ordered Sn$_{1.5}$Ge$_{0.5}$O$_{3}$ (space group R3) | r2SCANh | onset of strong absorption (10 per μm): 3.910 eV | reflectance at 589 nm: 12.79 % | refractive index at 589 nm: 2.113 | extinction coefficient at 589 nm: 0.000 | refractive index at 193 nm: 1.832 | extinction coefficient at 193 nm: 0.820
hexagonal close-packed aluminum, Nb$_{\mathrm{Al}}$, with 5.56% niobium | GGA-PBEsol (remark: doubtful: the k-mesh, or the interpolation on it, may be too coarse) | density of states within about 0.4 eV of the Fermi level: 0.432 states/eV per atom
GeSi2 (space group I41/amd) | PET-OMat-S (machine-learned potential) | volume: 21 Å³ per atom
Ni$_{3}$Sb$_{2}$As$_{2}$(010) slab (space group P2$_{1}$/c), 9.5 Å thick | HISS | density of states within about 0.2 eV of the Fermi level: 0.362 states/eV per atom
Sr2MgIn7 (space group P-4m2) | optB88-vdW | density of states within about 0.4 eV of the Fermi level: 0.303 states/eV per atom
Ni9ZnGa2 (space group P4/mmm) | r²SCAN | lattice constant a: 3.535 Å | lattice constant c: 10.63 Å
ordered Mg$_{0.125}$Cd$_{0.875}$O (space group P3m1), Au$_{\mathrm{Cd}}$ (site 2 of 3), substituted fraction x = 1/21 | PBEsol+D3(BJ) (remark: doubtful: it includes the strain energy of another functional's geometry) | substitution energy: 3.6 eV
tetragonal triuranium silicide(101) slab, 9.7 Å thick | HSE | work function: 3.5 eV
Ba$_{2}$InTe$_{4}$ (space group P2$_{1}$/m) | AM05 (remark: doubtful: it includes the strain energy of another functional's geometry) | energy of formation: -1.1 eV per atom
LaRhSn$_{3}$(100) slab (space group I4mm), 7.1 Å thick | HISS+SOC (remark: doubtful) | density of states within about 0.2 eV of the Fermi level: 0.393 states/eV per atom
B2 Ir2 Tb1 (010) surface (space group Fddd, no. 70), film thickness 4.6 Å | GGA-PBEsol | density of states within about 0.2 eV of the Fermi level: 1.938 states/eV per atom | spin polarisation near the Fermi level: -67.58 % | largest spin moment on one atom: 5.732 μB
Sn$_{3}$Ge$_{4}$ (space group C2/m) | GGA-PBEsol | volume: 28 Å³ per atom
Pt$_{2}$Cu, (001) film, thickness of about 11 Å, with substitution of the outermost Pt by Ni | HSE | calculated band gap: 0.0 eV
Ca$_{2}$RhNiGe$_{2}$ (space group P$\bar{4}$m2), Fe$_{\mathrm{Rh}}$, substituted fraction x = 1/4 | r2SCAN+rVV10 | density of states within about 0.4 eV of the Fermi level: 0.611 states/eV per atom | spin polarisation near the Fermi level: 1.43 % | net spin moment of the cell: 4.555 μB | largest spin moment on one atom: 2.569 μB
Sr$_{2}$ZnNAs(010) slab (space group P2$_{1}$/m), 4.0 Å thick | MS-PBEl | calculated smallest direct gap: 1.095 eV
Rb2RuCl5Br (space group I4mm), (100) surface, 10.6 Å film | r²SCAN | mean distance to the nearest neighbour: 2.596 Å | distance between the film's outermost nuclei: 10.36 Å | shortest distance between two atoms: 2.312 Å
TiV$_{3}$(001) slab (space group Cmcm), 8.4 Å thick | GGA-PBEsol | work function: 4.6 eV
NpPd$_{2}$Ge$_{2}$(100) slab (space group I4/mmm), 6.2 Å thick | DFT-LDA | work function: 4.3 eV
Ag$_{3}$AuIn$_{4}$O$_{8}$ (space group R$\bar{3}$m) | GGA-PBEsol | volume: 15 Å³ per atom
LiCdInSe$_{3}$ (space group Cm) | GGA-PBEsol | calculated widest gap near the Fermi level: 1.047 eV | calculated gap between filled and empty levels: 1.047 eV
CoCu$_{2}$Al$_{8}$(001) slab (space group C2/m), 14.9 Å thick | MS-B86bl | density of states within about 0.2 eV of the Fermi level: 0.339 states/eV per atom
Bi$_{2}$TeO$_{5}$ (space group Aem2), Hf$_{\mathrm{Bi}}$ (3-fold site), substituted fraction x = 1/8 | r2SCAN+D3(BJ) | lattice constant a: 11.17 Å | lattice constant b: 16.22 Å | lattice constant c: 5.490 Å | change in volume per atom: -5.175 %
Sc$_{3}$As$_{2}$S(010) slab (space group Immm), 8.0 Å thick | HSE | density of states within about 0.2 eV of the Fermi level: 0.260 states/eV per atom
B19 VPt | MACE-MPA-0 (machine-learned potential) | volume: 14 Å³ per atom [measured: VPt (P4/mmm): volume 14.08 Å³/atom (diffraction)]
MgPb2SnS4 (space group P-1) | DFT-LDA | calculated widest gap near the Fermi level: 0.413 eV | calculated gap between filled and empty levels: 0.413 eV
Cu7GaAl4 (space group P-1), neutral Al vacancy (next to 3 Al, 8 Cu and 1 Ga), 24-atom cell | DFT-LDA (remark: doubtful) | density of states within about 0.4 eV of the Fermi level: 0.242 states/eV per atom
MnAu$_{12}$Ag$_{3}$ (space group P4/mmm) | r2SCAN+rVV10 | spin polarisation near the Fermi level: -6.65 % | largest spin moment on one atom: 4.465 μB
V$_{3}$Mo$_{2}$Sn (space group Cmmm) | SCAN | density of states within about 0.4 eV of the Fermi level: 0.832 states/eV per atom
Ba$_{5}$Al$_{6}$ (space group P$\bar{6}$m2), La$_{\mathrm{Ba}}$ (16-fold site), substituted fraction x = 1/15 | r²SCAN | lattice constant a: 6.049 Å | lattice constant c: 11.21 Å | mean distance from the doped site to its 16 nearest neighbours: 3.924 Å | change in volume per atom: -1.323 %
Cd$_{2}$ZnS$_{2}$Te (space group P3m1), neutral Te$_{\mathrm{Cd}}$ (site 1 of 4), 36 atoms per supercell | r²SCAN | mean outward shift of the defect site's first shell of neighbours: 0.190 Å | largest shift of a host atom: 0.266 Å
Gd$_{2}$SCl$_{4}$(001) slab (space group C2/c), 10.3 Å thick | HSE | electron affinity: 3.9 eV
Zr6RuBi2 (space group P31m), Na substituting for Zr (14-fold site), 1 in 18 | HSE | substitution energy: 1.8 eV